Task: estimate the PBE result for a sheet of SnO (+1% biaxial strain in its plane).
Answer: theoretical band gap 2.40 eV

Task: estimate the r²SCAN+D4 result for orthorhombic indium antimonide (InSb) (Immm, no. 71) (-1.5% biaxial strain in the (100) plane).
Answer: density of states within about 0.2 eV of the Fermi level 0.372 states/eV per atom and mean Fermi velocity 13.41 10⁵ m/s

Experiment gives Ag2PdO2 (Immm) a = 3.008 Å (X-ray powder diffraction, on the paper's own axes).
Task: estimate the PBE result for orthorhombic Ag2PdO2 (Immm, no. 71).
Answer: lattice constant a 3.045 Å, lattice constant b 4.565 Å, lattice constant c 10.23 Å, density 8.269 g/cm³, mean distance to the nearest neighbour 2.150 Å and shortest distance from Pd to its first shell of neighbours 2.061 Å

Task: estimate the PBE result for ScGe2NbO6 (Amm2) (-3% biaxial strain in the (001) plane).
Answer: volume 13.7 Å³ per atom

Task: estimate the LDA result for WSbI (P-6m2).
Answer: density of states at the Fermi level 0.920 states/eV per atom

Q: What does WC give for tetragonal Ba2PbSnO6 (P4/mmm, no. 123) (remark: doubtful)?
A: The density of states within about 0.2 eV of the Fermi level is 0.088 states/eV per atom.

Q: What does PBE+D3(BJ) give for trigonal ordered GaTe0.5Se0.25S0.25 (P3m1, no. 156)?
A: The mean distance to the nearest neighbour is 2.497 Å, the lattice constant a is 3.894 Å, the lattice constant c is 16.11 Å and the mean distance from the Ga site to its 4 nearest neighbours is 2.525 Å.

Q: What does LDA give for tetragonal NiGa2Te4 (P-42m, no. 111) (remark: doubtful: it includes the strain energy of another functional's geometry)?
A: The energy of formation is -0.14 eV per atom.

Q: What does r2SCAN give for Ga3As2Bi (I-4m2)?
A: The volume is 25.7 Å³ per atom.

Task: estimate the LDA result for SrZn2N2 (P-3m1).
Answer: hole mass (harmonic mean over directions) 0.178 m_e

Q: What does PBEsol give for monoclinic ordered TiSi0.75Ge0.25 (P2/m, no. 10) (at 10 GPa)?
A: The lattice constant a is 4.076 Å, the lattice constant b is 3.564 Å, the lattice constant c is 7.471 Å, the density is 5.330 g/cm³, the mean distance to the nearest neighbour is 2.571 Å and the shortest distance from Si to its first shell of neighbours is 2.552 Å.

In experiments on BaAg2SnSe4 (I222), a = 7.116, b = 7.499, c = 8.337 Å (on the paper's own axes) and the density is 5.88 g/cm³ (orthorhombic, calculated from X-ray cell).
Task: estimate the PBE result for orthorhombic BaAg2SnSe4 (I222, no. 23).
Answer: lattice constant a 7.149 Å, lattice constant b 7.715 Å, lattice constant c 8.588 Å, density 5.522 g/cm³ and mean distance to the nearest neighbour 2.682 Å

Task: estimate the HSE06@PBE result for orthorhombic cesium peroxide (CsO) (Immm, no. 71) (+1% biaxial strain in the (100) plane).
Answer: theoretical band gap 3.44 eV

Task: estimate the PBE+D3 result for rhombohedral ordered InSe0.5S0.5 (R3m, no. 160).
Answer: theoretical smallest direct gap 0.449 eV

Q: What does MACE-MPA-0 (machine-learned potential) give for hexagonal ordered FeSn0.5Si0.5 (P-6m2, no. 187)?
A: The bulk modulus is 129 GPa.

Task: estimate the PBE result for rhombohedral GaSc3O6 (R-3, no. 148).
Answer: theoretical band gap 4.18 eV

Task: estimate the MACE-MPA-0 (machine-learned potential) result for rhombohedral ordered Al1.5Ga0.5Se3 (R3, no. 146).
Answer: bulk modulus 66 GPa

Task: estimate the PET-OMat-S+D3(BJ) (machine-learned potential) result for trigonal ordered SnS1.5Se0.5 (P3m1, no. 156) (+2% biaxial strain in the (0001) plane).
Answer: energy relative to the unstrained cell 7.030 meV/atom and mean in-plane stress, positive in tension 2.421 GPa

Q: What does PBE give for monoclinic Pb7GeO8 (Cm, no. 8) (remark: doubtful: it includes the strain energy of another functional's geometry)?
A: The energy of formation is -1.05 eV per atom.

Q: What does LAK give for trigonal ZrTi2W3N6 (P3m1, no. 156) (remark: doubtful: it includes the strain energy of another functional's geometry)?
A: The energy of formation is -0.79 eV per atom.

Task: estimate the PBE result for rhombohedral La2FeAlO6 (R-3, no. 148) (+1.5% biaxial strain in the (0001) plane) (remark: not the ground state).
Answer: lattice constant a 5.620 Å, lattice constant c 13.24 Å, density 6.280 g/cm³, mean distance to the nearest neighbour 2.053 Å, shortest distance from Al to its first shell of neighbours 1.941 Å and longest distance from Al to its first shell of neighbours 1.941 Å

When SiC (3-layer polytype, F-43m) is measured, the highest zone-centre phonon is 795 cm⁻¹ (Raman).
Task: estimate the non-SCC DFTB (tight binding) result for 4H-silicon carbide (P63mc, no. 186) (remark: without LO-TO splitting).
Answer: top optical phonon 800 cm⁻¹

Q: What does SCAN give for tetragonal ordered Hf0.25Zr0.25Ti0.5O2 (I-4m2, no. 119)?
A: The theoretical smallest direct gap is 4.117 eV.

Q: What does PBEsol give for rhombohedral ordered Ge2.5Si0.5N4 (R-3m, no. 166)?
A: The hole mass (harmonic mean over directions) is 0.757 m_e, the shear modulus (Hill average) is 179.4 GPa, the Young's modulus (Hill average) is 432.4 GPa, the elastic constant C11 is 525.3 GPa and the elastic constant C12 is 126.8 GPa.